crystal  space group  case  theory  remark  electron band mass [m_e]  expt.
Tl2Li2SnS4  Ibam  -  DFT (PBE)  -  0.51  -
AgHgPS3  Cc  -  mBJ  -  0.56  -
ordered Hf0.5Zr0.5O2  P21/m, monoclinic  -  DFT (PBEsol)  doubtful  1.58  -
InScSe3  R-3c  -  DFT (PBE)  -  0.45  -
ordered SrHf0.5Ti0.5O3  Pmm2, orthorhombic  -  DFT (PBEsol)  -  1.69  -
GaSc2YN4  C2/m, monoclinic  -1.2% strain applied along the [001] axis  DFT (PBEsol)  -  0.21  -
Zn3ScGaO6  R3m  -  DFT (PBE)  -  0.22  -
β-AlLiH4  -  -1% strain applied along the [001] axis  DFT (PBE)  -  0.48  -
GaAl3N4  Pm  -2% uniaxial strain along [100]  PBE+D3(BJ)  -  0.28  -
Bi2O2Se  I4/mmm, tetragonal  -  DFT (PBE)  -  0.16  electron mass = 0.17 m_e (tetragonal anti-ThCr2Si2 type, single crystal, in the basal plane, Shubnikov-de Haas)
calcite-type NaNO3  -  -  DFT (PBEsol)  -  2.46  -
Ba2YNbO6  Fm-3m  -  DFT (PBE)  doubtful  0.70  -
Zr3Si3N8  R3, rhombohedral  -  DFT (PBE)  -  0.96  -
Hf2BiKO6  I-42m, tetragonal  -  LAK  -  0.47  -
ordered Al0.25Ga0.75N  P-43m, cubic  -  DFT (LDA)  -  0.22  -
HfSi7C8  P3m1, trigonal  -  DFT (LDA)  -  1.07  -
anatase TiO2  I41/amd  +3% biaxial strain in the (100) plane, other dimensions held  DFT (PBEsol)  -  0.62  unstrained TiO2 (anatase, I41/amd): electron mass = 1 m_e (smallest effective mass, slightly oxygen-deficient)
YAgCs2Cl6  P4/mmm, tetragonal  -  DFT (PBEsol)  -  0.70  -
GeTe  -  sheet, -3% biaxial strain in its plane  RPBE  -  0.11  -
AlBN2  P-6m2, hexagonal  external pressure of 2 GPa  PBE+D3  -  0.64  -
MnLi2O2F  Cc, monoclinic  +1% biaxial strain parallel to (001)  DFT (PBEsol)  doubtful: the gap is so narrow that the bands may be inverted  0.61  -
SnSi2O6  C2, monoclinic  (100) biaxial strain, ε_∥ = +2.4%, ε_⊥ = 0  revPBE+D3(BJ)  -  0.61  -
CuPt-type In0.5Ga0.5P  -  +1.5% biaxial strain parallel to (0001)  DFT (PBE)  -  0.06  In0.5Ga0.5P (partially ordered, R3m): electron mass = 0.08 m_e (film, from linear shift of interface free-electron to acceptor line in GaAs/In0.5Ga0.5P heterostructure, magneto-photoluminescence)
ordered InCl0.5I0.5  Amm2, orthorhombic  +1.5% strain applied along the [010] axis  r2SCAN+rVV10  doubtful: the result may have an error that comes from the set-up or the analysis  0.27  -